Computed values

rutile-type zirconium oxide
functional: r²SCAN
average volume per atom: 12.9 A^3/atom
measured: ZrO2 (P21/c): volume = 11.74 Å³/atom (diffraction)

ordered SnS1.5Se0.5 [P3m1, No. 156], (0001) in-plane biaxial strain of +0.5%
functional: PBEsol+D3(BJ)
average volume per atom: 21.9 A^3/atom

CdP2 (cadmium diphosphide) [I4122, No. 98]
functional: GGA-PBE
average volume per atom: 23.1 A^3/atom
measured: CdP2 (Pna21): volume = 23.07 Å³/atom (diffraction)

Pb5Bi [R32]
functional: GGA-PBEsol
average volume per atom: 29.8 A^3/atom

GeSi2 [P3m1]
functional: MACE-MPA-0 (machine-learned potential)
average volume per atom: 21.3 A^3/atom

alpha-tungstic oxide [P4/nmm, No. 129]
functional: LAK
average volume per atom: 14.2 A^3/atom
measured: volume = 13.83 Å³/atom (diffraction)

SnGe3Si8 [P3m1, No. 156]
functional: GFN1-xTB (tight binding)
average volume per atom: 23.3 A^3/atom

ordered Mg0.5Zn0.5O [P3m1, No. 156], (0001) in-plane biaxial strain of +0.8%
functional: MACE-MPA-0 (machine-learned potential)
average volume per atom: 12.4 A^3/atom

LaNi2SnSi [I4mm]
functional: PET-OMat-S (machine-learned potential)
average volume per atom: 18.6 A^3/atom

Bi3N5 [Imm2, No. 44]
functional: PET-OMat-S (machine-learned potential)
average volume per atom: 15.6 A^3/atom

ordered Cd0.5Zn0.5S0.5Se0.5 [R3m, No. 160]
functional: GGA-PBEsol
average volume per atom: 23.5 A^3/atom

In6SbAs5 [P3m1, No. 156], -3% uniaxial deformation along [0001]
functional: r²SCAN
average volume per atom: 29.2 A^3/atom

TeO2 [P43212]
functional: PET-OMAD-S (machine-learned potential)
average volume per atom: 14.5 A^3/atom
measured: volume = 14.70 Å³/atom (diffraction)

Hg3Zn3S5Se [P3m1]
functional: Stillinger-Weber (force field)
average volume per atom: 22.8 A^3/atom

CdSrCrBiSe6 [F-43m, No. 216]
functional: SevenNet-l3i5 (machine-learned potential)
average volume per atom: 28.5 A^3/atom

Cd5ZnTe6 [R3]
functional: PET-MAD-S 1.6+D3(BJ) (machine-learned potential)
average volume per atom: 33.3 A^3/atom